Computed values

According to LDA, RhCa2O4 (I4/mmm) has a net magnetic moment μ of 0.00 μ_B/atom.

At the GGA-PBEsol level, MoCuF6 (R-3) shows an average DOS within approximately ±0.2 eV of the Fermi level of 0.742 states/eV per atom, an electron spin polarization in an energy window around E_F of 100 % and a max. atomic spin moment m_s of 1.104 Bohr magnetons.

According to r²SCAN, Pd6Ti2HfMg3 (Cmmm) has a V/N of 16.5 Å3/atom.

At the r2SCAN+D3(BJ) level, C12H8AgN5O3 (C2) shows an orientationally averaged effective hole mass (harmonic average) of 4.004 m_e.

At the HSE level, LuGeSi (Cmcm) (remark: without LO-TO splitting) shows a highest-frequency Γ mode without LO–TO splitting of 428 cm⁻¹.

At the r²SCAN level, ZrPbIn2O6 (R3) shows a theoretical density of 7.477 g/cm³, a mean distance to the closest neighbouring atom of 2.145 Å, a cell parameter a of 5.675 Å, a c of 14.91 Å and a ⟨d⟩ from the In site to its 6 NNs of 2.201 Å.

According to MS-B86bl, Rh8HfCa3 (P3m1) (remark: doubtful: it includes the strain energy of another functional's geometry) has an E_f of -0.39 eV per atom.

At the MACE-MPA-0+D3(BJ) (machine-learned potential) level, Sb3Se3O2 (I4/mmm) shows a lowest optical phonon frequency at Γ (imaginary shown as negative) of -85.66 cm⁻¹.

At the PET-OMAD-S (machine-learned potential) level, Ga3Ag4CdSr2 (P-4m2) (remark: without LO-TO splitting) shows a highest-frequency Γ mode without LO–TO splitting of 188 cm⁻¹.

At the LDA level, TaW2Mo5 (P4/mmm) shows an average DOS within approximately ±0.4 eV of the Fermi level of 0.500 states/eV per atom.

According to GGA-PBEsol, Hg2PoTe (P4/mmm) (+2% [110] uniaxial strain) has a lowest optical phonon frequency at Γ (imaginary shown as negative) of 15.39 cm⁻¹.

According to rVV10, As2SeTe2 (R-3m) has an arithmetic mean of the Voigt and Reuss shear moduli of 22.77 GPa, a Young's modulus (Voigt–Reuss–Hill average) of 56.84 GPa, an elastic modulus C11 of 93.21 GPa, an elastic modulus C12 of 21.20 GPa and an elastic modulus C13 of 23.15 GPa.

According to HSE, Ta2VScO8 (P2) ((001) in-plane biaxial strain of +1.5%) has a net magnetic moment μ of 0.17 μ_B/atom.

According to r²SCAN, SnRh2Np2 (P4/mbm) (+2% [001] uniaxial strain) has an average DOS within approximately ±0.2 eV of the Fermi level of 0.908 states/eV per atom, an electron spin polarization in an energy window around E_F of 49.94 %, a max. atomic spin moment m_s of 3.348 Bohr magnetons, a strain energy per atom of 2.151 meV per atom and a uniaxial stress (+ tensile, − compressive) of 1.708 GPa.

At the MACE-MPA-0 (machine-learned potential) level, Rb4In4As3P (P1) shows an E_f of -0.39 eV per atom.

At the HSE level, TlSeS (P21/c) shows a V/N of 29.8 Å3/atom.

According to SOGGA, SnInNiPd (P4mm) (-2.4% [001] uniaxial strain) has a V/N of 16.9 Å3/atom.

According to HSE, PbLaO2Br (I4mm) has a theoretical E_g of 3.93 eV.

According to vdW-DF3-opt1, NaLi2InF6 (R3) has a theoretical E_g of 5.17 eV.

At the PET-OMat-S (machine-learned potential) level, NiPtCo2Si2 (P-4m2) shows a K_0 of 186 GPa.

According to GGA-PBEsol, Hg2Mg2Sr (I4/mmm) ((100) in-plane biaxial strain of +1.6%) (remark: doubtful: the k-mesh, or the interpolation on it, may be too coarse) has an average DOS within approximately ±0.2 eV of the Fermi level of 0.552 states/eV per atom, a strain energy per atom of 0.964 meV per atom and a mean in-plane stress (negative in compression) of 0.148 GPa.

According to r²SCAN, GaAlV4 (Cmmm) has a cell parameter a of 4.411 Å, a unit-cell edge length b of 8.561 Å, a c of 4.409 Å, a theoretical density of 5.993 g/cm³ and a mean distance to the closest neighbouring atom of 2.564 Å.

At the r²SCAN level, Nb2Cu5Al (Pmmm) (on the lattice of Nb2Ru5Al) shows a mean distance to the closest neighbouring atom of 2.668 Å and a ⟨d⟩ from the Cu site to its 12 NNs of 2.763 Å.

According to PET-OMat-S (machine-learned potential), GaNi2Ti (P4/mmm) (lattice parameters set to TiNi2Al values) has a lowest optical phonon frequency at Γ (imaginary shown as negative) of 131.1 cm⁻¹.

According to GGA-PBEsol, CdPd2Zn (Fm-3m) has a theoretical E_g of 0.00 eV.

At the GGA-PBEsol level, GdAgIn (P-62m) shows a theoretical density of 9.180 g/cm³, a mean distance to the closest neighbouring atom of 2.925 Å, a cell parameter a of 7.679 Å, a c of 4.038 Å and a ⟨d⟩ from the Ag site to its 9 NNs of 2.989 Å.

According to HSE, SnGeP4Te8 (C2/m) has a theoretical min. direct gap of 0.338 eV.

At the HSE level, Ba3O (Cmme) shows a theoretical E_g of 0.00 eV.

At the LDA (VWN) level, InPt3Mg4 (P4/mmm) shows an average DOS within approximately ±0.2 eV of the Fermi level of 0.300 states/eV per atom.

At the r²SCAN level, Ag4Ni5 (I4/mmm) (lattice parameters set to Pd5Ag4 values) shows a mean distance to the closest neighbouring atom of 2.554 Å and a ⟨d⟩ from the Ni site to its 12 NNs of 2.781 Å.

According to LDA, RhMn (Pm-3m) has a V/N of 12.9 Å3/atom. Experimentally, it has a volume of 14.10 Å³/atom (diffraction).

According to HSE, L12 InPt3 (+1.6% [110] uniaxial strain) has an average DOS within approximately ±0.2 eV of the Fermi level of 0.528 states/eV per atom and a mean magnitude of the group velocity on the Fermi surface of 5.608 10⁵ m/s.